{"compound": "Cu2TaO3", "space_group": "P2, #3", "method": "PET-MAD, harmonic, on a structure that the potential relaxed and DFT didn't", "lowest optical phonon at Γ (negative if imaginary) by a learned potential [cm⁻¹]": -28, "highest phonon at Γ without the LO shift by a learned potential [cm⁻¹]": 960, "lowest phonon among the waves that double the cell (negative if imaginary) by a learned potential [cm⁻¹]": -28, "most imaginary phonon (negative, or 0 if there is none) by a learned potential [cm⁻¹]": -28, "top of the phonon spectrum by a learned potential [cm⁻¹]": 978}
{"compound": "La2Y2MnFe3O12", "space_group": "P2_1/c, #14", "method": "DFT-r2SCAN", "bulk modulus [GPa]": 174}
{"compound": "ZrFe2Si2", "space_group": "I4/mmm, #139", "method": "DFT-r2SCAN", "bulk modulus [GPa]": 161}
{"compound": "Li5BiO", "space_group": "Cmcm", "method": "DFT-r2SCAN", "volume [Å³ per atom]": 16.3}
{"compound": "ZrTaV2Se6", "space_group": "P1", "method": "r2SCAN+rVV10", "volume [Å³ per atom]": 21.2}
{"compound": "Pa2CrSi2", "space_group": "Amm2, #38", "method": "DFT-r2SCAN", "volume [Å³ per atom]": 19.4}
{"compound": "Al6WO12", "space_group": "R32, #155", "method": "DFT-HSE06", "calculated least direct gap [eV]": 4.44, "density [g/cm³]": 5.31, "energy above competing phases [meV/atom]": 48}
{"compound": "Y2Zr4O11", "space_group": "C2/m, #12", "method": "DFT-r2SCAN", "net magnetic moment [μB per atom]": 0.00}
{"compound": "TiTa7Fe4Ir6Sn8", "space_group": "P-4m2, #115", "method": "DFT-PBEsol", "density [g/cm³]": 13.09, "energy above competing phases [meV/atom]": 41, "states at Fermi level [per eV per atom]": 0.10}
{"compound": "Sc2MoO6", "space_group": "P-31m, #162", "method": "DFT-r2SCAN", "formation energy [eV per atom]": -2.87}
{"compound": "hollandite-type MnO2 (130)", "method": "r2SCAN+U", "remark": "may be polar", "surface energy [J/m²]": 1.19}
{"compound": "CaZnHf2N4", "space_group": "R-3m, #166", "method": "DFT-r2SCAN", "volume [Å³ per atom]": 12.2}
{"compound": "Zr10RhSnSb4", "space_group": "I422", "method": "DFT-r2SCAN", "volume [Å³ per atom]": 21.8}
{"compound": "Al4Ge3SiSe4", "space_group": "P3m1", "method": "r2SCAN+rVV10", "volume [Å³ per atom]": 24.0}
{"compound": "WSe3", "space_group": "P2_12_12_1, #19", "method": "r2SCAN+rVV10", "formation energy [eV per atom]": -0.44}
{"compound": "CuCrO4", "space_group": "C2/c", "method": "r2SCAN+U", "density [g/cm³]": 4.08, "energy above competing phases [meV/atom]": -40}
{"compound": "Ni3GeS5", "space_group": "P3m1, #156", "method": "r2SCAN+rVV10", "volume [Å³ per atom]": 16.5}
{"compound": "HgBeO2", "space_group": "P1, #1", "method": "r2SCAN+rVV10", "volume [Å³ per atom]": 11.9}
{"compound": "cubic CoO", "space_group": "Fm-3m, #225", "method": "r2SCAN+U", "magnetisation [T]": 0.00, "lead of parallel spins over the best other order [meV per magnetic atom]": -69.2}
{"compound": "MgCoSnS3", "space_group": "Pnma", "method": "DFT-r2SCAN", "largest atomic moment [μB]": 2.33, "magnetisation [T]": 0.00, "lead of parallel spins over the best other order [meV per magnetic atom]": -59.5}
{"compound": "Bi2PtO6", "space_group": "P-31c, #163", "method": "r2SCAN+rVV10", "volume [Å³ per atom]": 13.8}
{"compound": "A15 Nb3Si", "space_group": "Pm-3n", "system": "(310) surface", "method": "DFT-r2SCAN", "work function [eV]": 3.95}
{"compound": "TiN", "system": "treated as non-magnetic", "measured": "TiN (Fm-3m): volume = 9.49 Å³/atom (diffraction)", "method": "DFT-r2SCAN", "volume [Å³ per atom]": 9.5}
{"compound": "CuHfF2", "space_group": "P1, #1", "method": "DFT-r2SCAN", "volume [Å³ per atom]": 13.0}